DFT results

When hexagonal Mg-In compound Mg4In3 (0001) [P63/m, #176] (5.3 Å thick) is calculated with PBEsol, the work function Φ is 3.90 eV.
When a sheet of orthorhombic niobium telluride NbTe5 [Cmcm, #63] (number of layers: 2) is calculated with HSE06+D3(BJ), the density of states within about 0.2 eV of the Fermi energy is 0.328 states/eV per atom.
We ran r2SCAN+rVV10 on a neutral missing indium atom (V_In) (site 1 of 2) in rhombohedral sodium scandium indium chloride NaScIn2Cl6 [R3, #146] (30-atom host supercell, chemical potentials taken from the elemental phases) (remark: doubtful) and found that its formation energy E_f is 1.76 eV.
We ran HSE06 on orthorhombic copper rhodium tin selenide CuRhSnSe4 [Imma, #74] and found that its computed largest energy gap near the Fermi level is 0.825 eV and its computed occupied-unoccupied gap is 0.825 eV.
We ran r2SCAN on gadolinium orthoaluminate perovskite and found that its computed largest energy gap near the Fermi level is 4.746 eV and its computed occupied-unoccupied gap is 4.746 eV. When it is measured, the optical gap is 7.08 eV (host exciton energy).
We ran DD-PBE0 on monoclinic indium gallium aluminum nitride In3Ga2AlN6 [P2, #3] and found that its computed largest energy gap near the Fermi level is 1.588 eV and its computed occupied-unoccupied gap is 1.588 eV.
When Ni3Ti-type ZrPt3 (0001) (16.2 Å thick) is calculated with PBEsol, the density of states within about 0.2 eV of the Fermi energy is 0.408 states/eV per atom.
We ran r2SCAN on V2Ru3Ir3 [Pm] and found that its lattice parameter a is 5.410 Å, its unit cell dimension b is 4.282 Å and its length of lattice vector c is 5.419 Å.
When monoclinic Co-Cu-Sn compound CoCu3Sn6 (001) [P21/c, #14] (18.2 Å thick) is calculated with LDA, the density of states within about 0.2 eV of the Fermi energy is 0.477 states/eV per atom.
When MgSb2 [Cmce] is calculated with r2SCAN, the average volume per atom is 28.7 Å3/atom.
We ran SOGGA on a neutral missing bromine atom (V_Br) in trigonal CsSrSbBr6 [P312, #149] (cell size N_atoms = 27) and found that its total magnetic moment per cell is 0.999 Bohr magnetons and its max. atomic spin moment ms is 0.327 Bohr magnetons.
We ran PET-OMAD-S (machine-learned potential) on triclinic Mg4Sn3GeN8 [P1, #1] and found that its isotropic aggregate VS is 3.654 km s⁻¹ and its Debye temperature ΘD from the average sound velocity is 510.9 K.
When hexagonal Ni-Sn compound NiSn (10-11) [P6/mmm, #191] (11.4 Å thick) is calculated with r2SCAN, the computed VBM–CBM gap is 0.00 eV.
We ran HSE06 on a neutral missing platinum atom (V_Pt) (site 2 of 3) in rhombohedral Th-Pt compound Th3Pt4 [R-3, #148] (in the thorium-rich limit, using a cell of 28 atoms) (remark: doubtful: it includes the strain energy of another functional's geometry) and found that its formation energy E_f is -0.32 eV.
When tetragonal zirconium selenide ZrSe [I41md, #109] is calculated with r2SCAN+SOC, the average volume per atom is 20.1 Å3/atom.
When cubic yttrium oxide Y4O [Pm-3m, #221] is calculated with SG4, the density of states within about 0.4 eV of the Fermi energy is 1.201 states/eV per atom.